HISS predicts that Si substituting for C in Y2CSe (space group P63/mmc) (1 in 8) has a calculated largest spacing between adjacent energy levels near the Fermi level of 0.496 eV and a calculated gap between the highest occupied and lowest unoccupied levels of 0.496 eV.
HSE06 predicts that La substituting for Nb in KNbO3 (space group Pm) (1 in 6) has a calculated largest spacing between adjacent energy levels near the Fermi level of 2.089 eV, a calculated gap between the highest occupied and lowest unoccupied levels of 0.418 eV, a net magnetic moment of the simulation cell (spin only) of 2 μB and a largest on-site spin moment of 0.705 μB.
HISS predicts that Al replacing B (next to 2 N) in tetragonal B5N2P2As (space group I-4m2) (1 out of 25) has a calculated largest spacing between adjacent energy levels near the Fermi level of 0.898 eV and a calculated gap between the highest occupied and lowest unoccupied levels of 0.898 eV.
DD-r2SCANH predicts that Sb replacing Se in tetragonal ordered Cd0.5Zn0.5Se (space group I-42d) (1 out of 16) (remark: doubtful) has a calculated largest spacing between adjacent energy levels near the Fermi level of 0.862 eV and a net magnetic moment of the simulation cell (spin only) of 1 μB. Measurements on undoped Cd0.5Zn0.5Se (alloy, F-43m) find a band gap of 2.1 eV (experimental value quoted from Adachi's 2009 compilation).
HSE06 gives La replacing Sr in tetragonal Sr2ScSbO6 (space group I4/m) (1 out of 8) a calculated largest spacing between adjacent energy levels near the Fermi level of 5.269 eV and a calculated gap between the highest occupied and lowest unoccupied levels of 0.000 eV.
MS-B86bl predicts that Rb2ThPbS4 (space group P2/m) has a calculated largest spacing between adjacent energy levels near the Fermi level of 2.249 eV and a calculated gap between the highest occupied and lowest unoccupied levels of 2.249 eV.
r2SCAN gives H substituting for O (3-fold site) in LuSeO3F (space group P21/m) (1 in 12) (remark: doubtful) a calculated largest spacing between adjacent energy levels near the Fermi level of 1.454 eV.
r2SCAN gives Br replacing Se in a sheet of CdPSe2S (1 out of 12) a calculated largest spacing between adjacent energy levels near the Fermi level of 1.257 eV and a calculated gap between the highest occupied and lowest unoccupied levels of 0.000 eV.
r2SCAN gives a neutral N interstitial defect in ceria (CeO2) (supercell size: 24 atoms) a calculated largest spacing between adjacent energy levels near the Fermi level of 1.589 eV and a calculated gap between the highest occupied and lowest unoccupied levels of 0.000 eV. In experiments on undoped CeO2 (cubic, Fm-3m), the band gap is 3.2 eV.
HSE06 predicts that a freestanding sheet of ordered PtS0.5Te1.5 has a calculated largest spacing between adjacent energy levels near the Fermi level of 0.884 eV and a calculated gap between the highest occupied and lowest unoccupied levels of 0.884 eV.
HSE06 predicts that the neutral F vacancy in orthorhombic TaO2F (tantalum dioxyfluoride) (space group Imma) (supercell size: 32 atoms) has a calculated largest spacing between adjacent energy levels near the Fermi level of 3.850 eV and a calculated gap between the highest occupied and lowest unoccupied levels of 0.000 eV. In experiments on undoped TaO2F (perovskite-type with empty A site, Pm-3m), the band gap is 4.1 eV (powder, diffuse reflectance).
HSE06 predicts that Li2InGaSe4 (space group I-4) has a calculated largest spacing between adjacent energy levels near the Fermi level of 2.850 eV and a calculated gap between the highest occupied and lowest unoccupied levels of 2.850 eV.
r2SCAN gives the neutral N vacancy (site 1 of 4) in monoclinic ordered Hf2.5Zr0.5N2O3 (space group Cm) (supercell size: 32 atoms) a calculated largest spacing between adjacent energy levels near the Fermi level of 1.721 eV and a calculated gap between the highest occupied and lowest unoccupied levels of 0.000 eV.
HSE06 predicts that Rb replacing Sr in cubic perovskite strontium metasilicate (1 out of 8) has a calculated largest spacing between adjacent energy levels near the Fermi level of 4.491 eV and a calculated gap between the highest occupied and lowest unoccupied levels of 0.000 eV.
HSE06 gives trigonal ordered Hg0.375Zn0.625S0.625Se0.375 (space group P3m1) a calculated largest spacing between adjacent energy levels near the Fermi level of 0.767 eV and a calculated gap between the highest occupied and lowest unoccupied levels of 0.767 eV.
LDA+U gives Ba3Sc2Cu2O5S2 (space group I4/mmm) a calculated largest spacing between adjacent energy levels near the Fermi level of 2.136 eV and a calculated gap between the highest occupied and lowest unoccupied levels of 2.136 eV. Experimentally, it has a band gap of 3.27 eV (powder, diffuse reflectance).
DD-r2SCANH gives a neutral H interstitial defect in tetragonal Tl2PtCl5Br (space group I4mm) (supercell size: 36 atoms) a calculated largest spacing between adjacent energy levels near the Fermi level of 2.780 eV, a calculated gap between the highest occupied and lowest unoccupied levels of 2.780 eV, a net magnetic moment of the simulation cell (spin only) of 1 μB and a largest on-site spin moment of 0.547 μB.
PBEsol predicts that rhombohedral CaBi2SnO6 (space group R3) has a calculated largest spacing between adjacent energy levels near the Fermi level of 3.015 eV and a calculated gap between the highest occupied and lowest unoccupied levels of 3.015 eV.
r2SCAN predicts that neutral In on the P site (site 1 of 4) in monoclinic ordered In0.25Al0.75P (space group Pm) (supercell size: 32 atoms) has a calculated largest spacing between adjacent energy levels near the Fermi level of 0.531 eV and a calculated gap between the highest occupied and lowest unoccupied levels of 0.323 eV.
rVV10 predicts that monoclinic KSnFBr2 (space group P21/m) has a calculated largest spacing between adjacent energy levels near the Fermi level of 2.650 eV and a calculated gap between the highest occupied and lowest unoccupied levels of 2.650 eV.
r2SCAN+D3(BJ)-ATM gives tetragonal Ta2VO6 (space group P42/mnm) (remark: not the ground state) a calculated largest spacing between adjacent energy levels near the Fermi level of 0.320 eV and a calculated gap between the highest occupied and lowest unoccupied levels of 0.320 eV.
HSE06 predicts that orthorhombic MgSn2O5 (space group Cmc21) has a calculated largest spacing between adjacent energy levels near the Fermi level of 3.601 eV and a calculated gap between the highest occupied and lowest unoccupied levels of 3.601 eV.
PBEsol predicts that KReO4 (space group C2/c) has a calculated largest spacing between adjacent energy levels near the Fermi level of 4.124 eV and a calculated gap between the highest occupied and lowest unoccupied levels of 4.124 eV.
HSE06 gives Zn substituting for Mn in SrMn2F6 (space group C2/m) (1 in 8) (remark: not the ground state) a calculated largest spacing between adjacent energy levels near the Fermi level of 4.442 eV, a calculated gap between the highest occupied and lowest unoccupied levels of 4.442 eV, a net magnetic moment of the simulation cell (spin only) of 35 μB and a largest on-site spin moment of 4.404 μB.